First-principles data

[DFT (PBEsol)] FeNiP (space group Pm) (remark: doubtful): electronic density of states near the Fermi level (within about 0.2 eV) = 0.454 states/eV per atom, spin polarisation in the vicinity of the Fermi level = -58.37 %
[SevenNet-0 (machine-learned potential)] cubic germanium monotelluride: isotropic aggregate VP = 4.183 km/s, speed of sound (shear waves, polycrystal) = 2.422 km/s, elastic-constant Debye temperature TD = 266.4 K; vs measured: GeTe (R3m): longitudinal speed of sound 2.98 km/s (polycrystal, 300 K, resonant ultrasound), transverse speed of sound 1.74 km/s (polycrystal, 300 K, resonant ultrasound), Debye temperature 166 K (calorimetric, from liquid-helium-range heat capacity)
[HSE06@PBE] SnGeSi2O8 (space group Cmm2): calculated E_gap = 3.98 eV
[DFT-LDA] tantalum monocarbide (space group P63/mmc), initial structure: NiAs type: bulk modulus = 328 GPa; vs measured: TaC (Fm-3m): bulk modulus 330 GPa (298 K, isothermal)
[GFN1-xTB (tight binding)] NbWSSe3 (space group P3m1), -3% biaxial strain parallel to (0001): V/N = 17.0 Å³ per atom
[r2SCAN meta-GGA] TiCo6Ge3Si3 (space group P-6m2): calculated density = 7.492 g/cm^3, ⟨dNN⟩ = 2.358 Å, unit-cell parameter a = 4.913 Å, c-axis length = 7.461 Å, ⟨d⟩ from the Ti site to its 20 NNs = 2.937 Å
[DFT (PBEsol)] cadmium metastannate (space group C2/m), +1% biaxial strain parallel to (010): maximum first-shell Sn–neighbour separation r_max = 2.216 Å, out-of-plane strain normal to (010) = -0.639 %
[DFT (PBE)] PbTi2ZrO6 (space group P4/mmm): electronic density of states near the Fermi level (within about 0.2 eV) = 0.629 states/eV per atom, spin polarisation in the vicinity of the Fermi level = 40.26 %, maximum local spin moment = 0.327 Bohr magnetons